First-principles data

According to DFT-PBEsol, InGaN2 (P3m1) has a bulk modulus B_0 of 156 GPa. According to DFT-PBEsol, hexagonal NaIn2 (P63/mmc, No. 194) has a bulk modulus B_0 of 28 GPa. According to PET-OMAD-S (machine-learned potential), hexagonal TaNbMoP3 (P-6, No. 174) has a bulk modulus B_0 of 196 GPa. According to PET-OMAD-S (machine-learned potential), Cd2TeS (P-4m2) has a bulk modulus B_0 of 48 GPa. According to DFT-PBEsol, tetragonal HfSiC2 (P-4m2, No. 115) has a bulk modulus B_0 of 176 GPa. At the MACE-MPA-0 (machine-learned potential) level, trigonal NiSn2 (P-3m1, No. 164) shows a bulk modulus B_0 of 68 GPa. At the DFT-PBEsol level, KCdBi (P4/nmm) shows a bulk modulus B_0 of 22 GPa. At the PET-OMAD-S (machine-learned potential) level, α-GeTe (R3m) (at 1.5 GPa) shows a bulk modulus B_0 of 46 GPa. When GeTe (R3m) at ambient pressure is measured, the bulk modulus is 36.7 GPa (resonant ultrasound spectroscopy at room temperature). At the DFT-PBEsol level, cubic Be2C (Fm-3m, No. 225) (-1.6% biaxial strain in the (001) plane) shows a bulk modulus B_0 of 231 GPa. According to DFT-PBEsol, zinc-blende GaP (F-43m, No. 216) has a bulk modulus B_0 of 86 GPa. Experiment gives it a bulk modulus of 88.7 GPa (zincblende). At the PET-OMAD-S (machine-learned potential) level, fluorite-type LuH2 (Fm-3m) shows a bulk modulus B_0 of 109 GPa. According to PET-OMat-S (machine-learned potential), trigonal YGaN2 (P3m1, No. 156) has a bulk modulus B_0 of 121 GPa.